Cs2PuCl6 [P-3m1], +2.4% biaxial strain in the (11-20) plane, other dimensions held / PBE0 / calculated energy gap: 3.85 eV
HgNa4Sb2 [R-3m] / r²SCAN / calculated energy gap: 1.04 eV
NiMo3Ta2 [R-3m], lattice fixed to that of Ta2V3Ni / HSE03+SOC / calculated energy gap: 0.00 eV
K2B2ZrO6 [R-3m] / B3PW91 / calculated energy gap: 5.60 eV
BaCaHf2O6 [Imm2] / HSE / calculated energy gap: 5.65 eV
Ba2LaNbO6 [I4/m], -1.6% uniaxial strain along [100] / revM11 / calculated energy gap: 10.23 eV
CaHOI [P6_3mc], under 1.5 GPa / evGW0@PBEsol / calculated energy gap: 5.52 eV
ZnRbCsSe [F-43m], lattice fixed to that of CsRbZnTe / WC / calculated energy gap: 1.65 eV
CuMoHf [P4/nmm] / AM05 / calculated energy gap: 0.00 eV
Al2YSc2N5 [R3m] / LDA (remark: doubtful: the gap is so narrow that the bands may be crossed or inverted) / calculated energy gap: 0.05 eV
Ga5AlAs6 [C222] / LAK / calculated energy gap: 1.66 eV
K2GeMoN4 [I-4] / DD-r²SCANH / calculated energy gap: 3.89 eV
Al2In3P4As [R3m], lattice fixed to that of Ga3Al2P4As / sX-LDA / calculated energy gap: 1.22 eV
TaW4N5 [P-6m2] / r²SCAN / calculated energy gap: 0.00 eV
AlGa4N3O3 [Pmm2] / HSE / calculated energy gap: 3.59 eV
SrSe [R3m] / GLLB-SC / calculated energy gap: 4.60 eV; vs measured: SrSe (NaCl type, Fm-3m): band gap = 3.81 eV (single crystal, 2 K, indirect, X conduction band to Γ valence band)
Na2CaHfTe4 [P2/m], -2.4% biaxial strain in the (001) plane / HSE / calculated energy gap: 0.66 eV
lithium hexafluorotantalate (LiTaF6) [Fm-3m] / HSE / calculated energy gap: 8.48 eV
Al3PtTaTi [Amm2] / HSEsol / calculated energy gap: 0.00 eV
Rb4Li2BiSb [Amm2] / HSE12 / calculated energy gap: 1.23 eV
Al3Ga4N7 [R3m], lattice fixed to that of Sc4Al3N7 / HSE / calculated energy gap: 2.18 eV
CdZnSn2Sb4 [I-4] / GGA-PBEsol / calculated energy gap: 0.00 eV
SnZrS4 [I-4] / GW (G0W0@HSE06) / calculated energy gap: 3.14 eV
BeCd2Zn5S8 [R3m] / GGA-PBEsol / calculated energy gap: 1.57 eV
Cd2Be2S3Se [Amm2] / LDA / calculated energy gap: 1.33 eV
GaMn2Ge [I4mm] / HSE12s (remark: doubtful: it relaxed to a cell whose proportions differ from the given one's by over 8%) / calculated energy gap: 0.00 eV
zinc-blende ZnSe [F-43m], under +1.8% shear between [110] and [001] / HSE / calculated energy gap: 2.38 eV; vs measured: unstrained ZnSe (F-43m): band gap = 2.67 eV (300 K, direct)
TiCo2Si2 [I4/mmm] / LDA / calculated energy gap: 0.00 eV
antiperovskite Mg3NSb, under 6 GPa / evGW0@PBEsol / calculated energy gap: 1.62 eV; vs measured: Mg3NSb (Pm-3m): smallest direct gap = 1.3 eV (film, 295 K, optical absorption onset)
C [Fd-3m], -2.4% biaxial strain in the (110) plane / HSE / calculated energy gap: 5.03 eV; vs measured: unstrained C (diamond, Fd-3m): band gap = 5.5 eV (298 K)
SeS [P1], -1.5% biaxial strain in the (010) plane / HSE06+D3 / calculated energy gap: 2.61 eV
Be2SeTe [P-4m2] / DD-r²SCANH / calculated energy gap: 3.07 eV